Formula	Symmetry	Case	Functional	Remark	Result	measured
Mg2Pd5PtB	I4mm	-	PET-OMat-S (machine-learned potential)	-	vt (polycrystal) 2.388 km s⁻¹; Debye temperature (elastic) 324.0 K	-
Li6PO5Br	F-43m	neutral P vacancy, 52-atom cell	DFT (r2SCAN)	-	cell spin magnetic moment 5 μB; maximum spin magnetic moment on a single atom 1.147 μB	-
Au3Sn2Bi2	C2/m	(110) surface, 8.1 Å film	DFT (r2SCAN)	-	mean distance to the closest neighbouring atom 2.778 Å; extent of the slab's atomic coordinates along the surface normal 5.857 Å; shortest interatomic contact 2.688 Å	-
rhombohedral BaOsF6	R-3m	-	hybrid DFT (HSE06)	-	lattice constant a 7.573 Å; length of lattice vector c 7.298 Å; D_calc 6.068 g/cm^3; mean distance to the closest neighbouring atom 2.051 Å; shortest interatomic contact 1.940 Å	-
monoclinic AcLaTl2TeSe3	Pm	-	hybrid DFT (HSE06)	-	Voigt–Reuss–Hill shear modulus 17.56 GPa; isotropic Young's modulus in the Voigt–Reuss–Hill (VRH) scheme 44.37 GPa; enthalpy of mixing ΔH_mix from the P2/m end members AcLaTl2Se4 and AcLaTl2Te4 2.817 meV atom⁻¹; polycrystalline Poisson's ratio ν (Hill average) 0.264; polycrystalline P-wave velocity 2.850 km s⁻¹; vt (polycrystal) 1.614 km s⁻¹	-
L12 TiRh3	-	Au incorporated on the Rh sublattice (Au_Rh), 1 in 24	DFT (r2SCAN)	-	substitution energy E_sub 0.27 eV	-
Pd8SbP2	C2/m	-	DFT-LDA	doubtful: it includes the strain energy of another functional's geometry	E_f -0.46 eV/atom	-
tetragonal Mg2Zn3S5	I-4m2	neutral O interstitial defect (O_i), 50-atom cell	PBE0-1/3	-	calculated largest Eg near the Fermi energy 4.969 eV; calculated gap between the highest occupied and lowest unoccupied levels 4.969 eV	-
D019 Fe3Ge	P63/mmc	-	TASK	-	near-Fermi-level density of states (DOS, window half-width ≈ 0.4 eV) 0.516 states/eV per atom; near-EF spin polarization -34.28 %; maximum spin magnetic moment on a single atom 2.651 μB	ordered moment 2 μB (hexagonal kagome, Mn3Sn type, for Fe)
hexagonal YScB4	P6/mmm	neutral missing Y atom (v_Y), 24-atom cell	TM	-	near-Fermi-level density of states (DOS, window half-width ≈ 0.4 eV) 0.279 states/eV per atom	-
cubic Sr2TiSnO6	Fm-3m	-	DFT (PBEsol)	-	ω_max(Γ) of the simulation cell 822.2 cm-1	-
monoclinic Ti7Nb3 (100)	C2/m	13.0 Å film	hybrid DFT (HSE06)	-	work function Φ 3.75 eV	-